Computed values

NiCoZr2Sb2 (space group P-4m2, no. 115), on the lattice of Zr2CoNiBi2 by r²SCAN -> mean distance to the nearest neighbour 2.676 Å, mean distance from the Sb site to its 4 nearest neighbours 2.690 Å
CeCs2Br6 (space group P-3m1, no. 164), on the lattice of Cs2CeCl6 by GGA-PBEsol -> calculated smallest direct gap 1.258 eV
Ni2FeTa (space group P4/mmm, no. 123) by PET-OMat-S (machine-learned potential) -> elastic Debye temperature 424.1 K
SnAlPd2 (space group P21/c, no. 14) by HISS+SOC -> calculated band gap 0.00 eV
VNbSi3C5 (space group P3m1, no. 156) by SevenNet-l3i5 (machine-learned potential) -> bulk modulus 189 GPa
Mo3WS4Se2Te2 (space group P3m1, no. 156), P3m1 order with 4% unlike pairs by PET-OMat-S+D3(BJ) (machine-learned potential) -> energy relative to the P3m1 order with 0% unlike pairs 0.464 meV/atom
NbLi3O4 (space group P2/c, no. 13) by SOGGA11 (remark: doubtful: it includes the strain energy of another functional's geometry) -> formation energy -2.23 eV/atom
Bi2TeO6 (space group Cmce, no. 64) by HSE06 -> calculated smallest direct gap 2.812 eV, median energy of the optical transitions 8.288 eV
Bi2Ba2S7 (space group Imma, no. 74) by r²SCAN (remark: doubtful) -> density of states within about 0.4 eV of the Fermi level 0.234 states/eV per atom
VCo2 (space group Immm) by r²SCAN (remark: doubtful) -> lowest optical phonon at the zone centre (negative if imaginary) 168.4 cm⁻¹
Mo2VTiN2 (space group Amm2, no. 38) by PBEsol+DMFT -> largest lasting moment of a d shell in the paramagnet 0.152 μB, largest instantaneous moment of a d shell 1.781 μB, mass enhancement of the quasiparticles 1.196
SnAl2SrO6 (space group P-3m1, no. 164) by rev-vdW-DF2 -> lowest optical phonon at the zone centre (negative if imaginary) 90.93 cm⁻¹
NbV4Rh5 (space group P4/mmm) by AM05 (remark: doubtful: it includes the strain energy of another functional's geometry) -> formation energy -0.36 eV/atom
Hg2Mg3Se5 (space group I-4m2, no. 119), +1.5% biaxial strain in the (001) plane by DD-r2SCANH -> calculated smallest direct gap 1.621 eV
MoW2Se3Te3 (space group P3m1), at 3 GPa by rev-vdW-DF2 -> density of states within about 0.2 eV of the Fermi level 0.363 states/eV per atom
cinnabar-type HgSe (space group P3221), at 1 GPa by LDA -> lowest optical phonon at the zone centre (negative if imaginary) 31.07 cm⁻¹
TiPtPb (space group F-43m) by AM05 -> bulk modulus 138 GPa
Ba2HgP2 (space group Cmc21) by HSE06 -> calculated smallest direct gap 0.988 eV
ZrSc2Cd (space group P4/mmm, no. 123), +1.5% biaxial strain in the (001) plane by r²SCAN -> density of states within about 0.2 eV of the Fermi level 0.936 states/eV per atom, mean Fermi velocity 2.501 10⁵ m/s, mean in-plane stress, positive in tension 1.144 GPa
Bi2O2Te (space group I4/mmm), +0.8% biaxial strain in the (100) plane by HSE06 (remark: doubtful) -> calculated band gap 0.24 eV
C16H8N2 (space group P-1, no. 2), at 3 GPa by r2SCAN+D3(BJ) -> lowest optical phonon at the zone centre (negative if imaginary) 83.04 cm⁻¹
LiO (space group F-43m, no. 216) by RPA@r2SCAN -> energy relative to the P63/mmc structure 634.0 meV/atom
OsBaF6 (space group R-3, no. 148) by GGA-PBEsol -> shear modulus (Hill average) 13.04 GPa, Young's modulus (Hill average) 34.40 GPa, elastic constant C11 51.16 GPa, elastic constant C12 17.97 GPa, elastic constant C13 17.67 GPa, elastic constant C33 83.00 GPa
AlIn5N6 (space group Pm, no. 6) by HSE06 -> density 6.514 g/cm³, mean distance to the nearest neighbour 2.062 Å, lattice constant a 5.985 Å, lattice constant b 3.446 Å, lattice constant c 8.467 Å, β of the conventional cell 90.00 °
MgHgGe2P4 (space group I-4), +1.2% uniaxial strain along [001] by GGA-PBEsol -> calculated band gap 0.98 eV
C3H5N5 (space group P21/c, no. 14), at 2 GPa by HSE06+D3(BJ) -> volume 8.0 Å³/atom [observed: C3H5N5 (P21/c) at ambient pressure: volume 9.01 Å³/atom (298 K, diffraction)]
Ni2VTiSi4 (space group I4/mmm, no. 139) by r²SCAN -> volume 12.1 Å³/atom
MnZr2Mg2 (space group I4/mmm, no. 139), -3% uniaxial strain along [110] by LAK -> calculated band gap 0.00 eV
AlInScAg (space group Pmmm, no. 47), +1.5% uniaxial strain along [010] by r²SCAN -> longest distance from Ag to its first shell of neighbours 3.035 Å, mean transverse strain -0.417 %
Ta3NbO10 (space group Cm), -1.6% biaxial strain in the (001) plane by HSE06 -> calculated smallest direct gap 3.949 eV, energy relative to the unstrained cell 11.66 meV/atom, mean in-plane stress, positive in tension -7.479 GPa
Mn5Te4 (space group I4/m, no. 87), spins alternating (001) planes by HSE06 -> largest spin moment on one atom 4.391 μB
TaHfSiGe (space group P21/m, no. 11) by r²SCAN -> density 11.51 g/cm³, mean distance to the nearest neighbour 2.568 Å, lattice constant a 5.142 Å, lattice constant b 3.745 Å, lattice constant c 7.323 Å, β of the conventional cell 109.6 °